formula  space group  lab value  method  result
thulium iron silicide Tm<sub>2</sub>Fe<sub>3</sub>Si<sub>5</sub>  No. 128  -  r2SCAN  largest local spin moment inside an atomic sphere, neglecting 4f moments 0.75 μ_B; E(best non-AM order) − E(best AM order) -3.1 meV per magnetic atom
C<sub>7</sub>H<sub>4</sub>Ag<sub>2</sub>O<sub>6</sub>S  No. 15  -  r2SCAN+rVV10  energy spacing of the two uppermost valence bands 0.08 eV
Mg-Pd-Cu compound Mg<sub>3</sub>Pd<sub>12</sub>Cu  No. 123  -  r2SCAN  heat of formation -0.36 eV atom⁻¹
Au1 Sb1 Se1  No. 8  -  r2SCAN+rVV10  plasma energy ħω_p 3.36 eV; Fermi-surface rms average of v<sub>F</sub> 6.92 ×10⁵ m/s; ρ<sub>0</sub> × λ 32.5 ×10⁻¹⁶ Ω m²; minimum unscreened plasma frequency 2.62 eV; ω<sub>p</sub>,max 3.77 eV; product of resistivity and electron mean free path along the most favourable axis 26.7 ×10⁻¹⁶ Ω m²
Ta-V-W-Mo compound TaVWMo<sub>3</sub>  No. 11  -  r2SCAN  magnitude of the V quadrupole coupling constant 0.729 MHz; V NQR frequency ν<sub>NQR</sub> (highest line) 0.151 MHz; tungsten electric field gradient (V<sub>zz</sub>) 2.05 ×10²¹ V/m²; (V<sub>xx</sub> − V<sub>yy</sub>)/V<sub>zz</sub> at the W site 0.36
P4 S1 Y5  No. 87  -  r2SCAN  ⟨q<sub>Bader</sub>⟩(Y) 1.85 e; ⟨q<sub>Bader</sub>⟩(P) -1.93 e; ⟨q<sub>Bader</sub>⟩(S) -1.53 e
rubidium strontium cadmium bromide Rb<sub>2</sub>SrCdBr<sub>6</sub>  No. 14  -  r2SCAN+rVV10  average volume per atom 34.5 Å³/atom
Hg2ZrS2  P-3m1  -  r2SCAN+rVV10  m*<sub>DOS</sub> (electrons) 1.4 m0; conduction band effective density of states N<sub>c</sub> at room temperature 4.4e+19 cm^-3; energy difference between the first and second conduction bands 1.73 eV; m<sub>h</sub>* 0.56 m0; valence-band density-of-states effective mass 6.8 m0; effective density of states in the valence band at room temperature 4.5e+20 cm^-3
yttrium iron boride Y<sub>2</sub>Fe<sub>5</sub>B<sub>4</sub>  No. 69  -  r2SCAN  lightness (L*) 74; CIE a* -1; CIE b* 1; C* 1
indium molybdenum oxide InMo<sub>4</sub>O<sub>6</sub>  No. 127  -  r2SCAN+U  magnetic moment per atom 0.00 μB/atom
Li2 Pb1 Pd2 Sc2 Sn1  No. 115  -  r2SCAN shifted to the HSE06 gap  calculated energy difference ΔE (absorption onset minus band gap) 0.56 eV; direct absorption onset at α = 10 μm⁻¹ 1.13 eV; direct-transition absorption coefficient α(589 nm) 40 per μm; ideal solar cell efficiency η (thickness L = 0.5 μm, direct absorption) 11.1 %
C<sub>4</sub>H<sub>11</sub>AuBIN<sub>2</sub>  No. 2  volume = 11.97 Å³/atom (120 K, diffraction)  r2SCAN+rVV10  average volume per atom 11.4 Å³/atom